Simulation summary

indium monophosphide, B$_{\mathrm{In}}$, neutral charge state | r2SCAN | interatomic separation r(B-P) for the 4 P atoms closest to B: 2.09 Å | stretching force constant between boron and each of its 4 nearest phosphorus atoms: 3.5 eV/Å²
ordered Hf$_{0.5}$Zr$_{0.5}$O$_{2}$ in #2, F$_{\mathrm{O}}$, ordered alloy, 2i site coordinated by 1 Hf, 2 Zr and 1 O, mean distance 2.20 Å | HSE06 (remark: this method missed its lab check on levels) | zero-phonon line for hole capture in charge state 0: 5.22 eV | structural relaxation energy after a defect of charge 0 captures a hole: 0.79 eV | average phonon energy ⟨ħω⟩ for hole trapping at a defect of charge 0: 70 meV | lower-bound estimate of the Huang–Rhys parameter S for hole trapping in charge state 0: 11.2 | classical barrier ΔE$_{b}$ for non-radiative hole capture in the 0 charge state: 6.23 eV | emission peak energy for radiative hole capture in charge state 0: 4.43 eV
isolated neutral Ga–Xe atom pair, lowest electronic state found, interaction energy divided by the bare nuclear Coulomb repulsion | scalar-relativistic r2SCAN (remark: not checked against measurements) | screening function of the repulsive pair potential at 2.2 Å: 0.000231 | screening function of the repulsive pair potential at 2.4 Å: 0.000124 | screening function of the repulsive pair potential at 2.6 Å: 6.29e-05 | screening function of the repulsive pair potential at 2.8 Å: 2.84e-05 | screening function of the repulsive pair potential at 3 Å: 9.79e-06 | screening function of the repulsive pair potential at 3.25 Å: -1.19e-06
amorphous In-Ga-Zn oxide (In:Ga:Zn = 4:1:1), In atom (with a share of the trapped electrons; neighbours O at 2.15, 2.18, 2.19 and 2.28 Å; nearest metal In at 2.81 Å; 3.21 Å from the defect) at interstitial H (charge -1; as a hydroxyl; nearest metals Ga at 2.3 Å, In at 2.4 Å, In at 2.6 Å, Zn at 2.7 Å and In at 2.7 Å) | r2SCAN (remark: a learned potential made the glass; metals trap two of the electrons, and in HSE06 such forms are almost never as stable as charge +1) | Δn$_{s}$ in the atomic sphere relative to the same atom without the defect: 0.13
Al(CH3CH(CH2)CH3)2(CH3O) adsorbed on Al-terminated Al3Ta(110) | r2SCAN+rVV10//rev-vdW-DF2 (remark: the same calculation in rev-vdW-DF2 missed its lab check on binding energies; a bond is so stretched that an adsorbate may be little more than its pieces; some starts fell apart, so it may be short-lived) | G$_{ads}$ (harmonic), 10 Pa, 200 °C: -1.05 eV | G$_{ads}$ (harmonic), 10 Pa, 300 °C: -0.74 eV | G$_{ads}$ (harmonic), 10 Pa, 400 °C: -0.44 eV
amorphous phase of In-Ga-Zn-O with 2:3:1 cation stoichiometry, O atom (bonded to 1 In, 1 Ga and 2 Zn; 3.34 Å from the defect) at an O vacancy (charge 0; the missing O was bonded to 1 In and 3 Ga; nearest metals In at 1.8 Å, Ga at 2.0 Å, Ga at 2.3 Å, Ga at 2.3 Å and Zn at 3.5 Å) | r2SCAN (remark: not checked against measurements; a learned potential made the glass; with the core hole its sign may differ) | initial-state contribution to the O 1s binding energy shift from the average over O atoms in the defect-free film: 0.43 eV | O 1s binding energy shift in the initial-state approximation, relative to the same atom without the defect: 0.39 eV
I in place of one Ni atom 4.0 Å below the Ni/Si-terminated NiSi(111) surface, axes b < a < c | rev-vdW-DF2 (remark: this method missed its lab check on pure metals; metastable, as a structure with a displaced host atom lies over 1 eV lower) | formation energy of substitutional I on the Ni site, with μ_I from gas-phase HI − ½ H$_{2}$ and μ_Ni from ferromagnetic bulk Ni: 5.82 eV
gaseous NiCl(NH2), name: amidochloronickel | ωB97M-V//ωB97X-D3(BJ) (remark: not checked against measurements; spin-contaminated) | vertical ionization energy: 9.74 eV
clean (0001) facet of Co, reaction C6H17N2Si* + H2 → SiMe2(NMe2)2 + H* at a full inhibitor layer of bis(dimethylamino)dimethylsilane (bound by SiMe2(NMe2)2 → SiC6H17N2* + ½ H2; 0.7 per nm²), 1.47 nm² supercell, gas pressure 10 Pa | transition-state theory on r2SCAN+rVV10 (remark: this method missed its lab check on layers' densities and losses) | E$_{a}$,des of the gaseous product at 250 °C (Arrhenius): 1.44 eV | log10(A$_{des}$ / s⁻¹) for the gaseous product at 250 °C: 20.6 | log10 k$_{des}$ (k$_{des}$ in s⁻¹) for the gaseous product at 250 °C: 6.7
W 4-atom cluster on α-cristobalite SiO$_{2}$(101) with 4.9 F per square nanometre | r2SCAN+rVV10 (remark: this method missed its lab check; reactions weren't searched for, so a lower one may exist) | energy of the configuration with broken surface bonds relative to the lowest-energy intact one: -2.85 eV
a-SiC:H with 42 at.% H (modeled as Si$_{40}$C$_{44}$H$_{60}$), reaction Si-Si + H2O → Si-OH + H-Si of one molecule with one Si-Si bond, at one 2.49 Å bond picked for a low product, with the attacked Si bonded to 1 H, 2 C and 1 Si, and the leaving Si to 3 C and 1 Si at angles of 98°, 107° and 135° to the bond | transition-state theory on r2SCAN+rVV10 (remark: not checked against measurements; the glass is a bond-switching model; no tunnelling or back reaction) | log10 of the pre-exponential factor in s⁻¹ at 25 °C, including the zero-point contribution: 11.9 | log10 of the rate constant in s⁻¹ from the pre-reaction complex at 400 °C: -2.4 | common logarithm of the rate per bond in s⁻¹ at sorption equilibrium with 1 bar of gas at 400 °C: -7.9 | log10 of the pre-exponential factor in s⁻¹ at 400 °C, including the zero-point contribution: 11.9 | log10 of the rate constant in s⁻¹ from the pre-reaction complex at 900 °C: 3.7 | common logarithm of the rate per bond in s⁻¹ at sorption equilibrium with 1 bar of gas at 900 °C: -2.2
L12 scandium trialuminide | r2SCAN+rVV10//rev-vdW-DF2 (remark: counts from a magnetic state of an element, which rev-vdW-DF2 finds nonmagnetic) | formation energy: -0.5 eV atom⁻¹ [experimental value: formation enthalpy = -174 kJ/mol (L12 ordered cubic, 300 K)]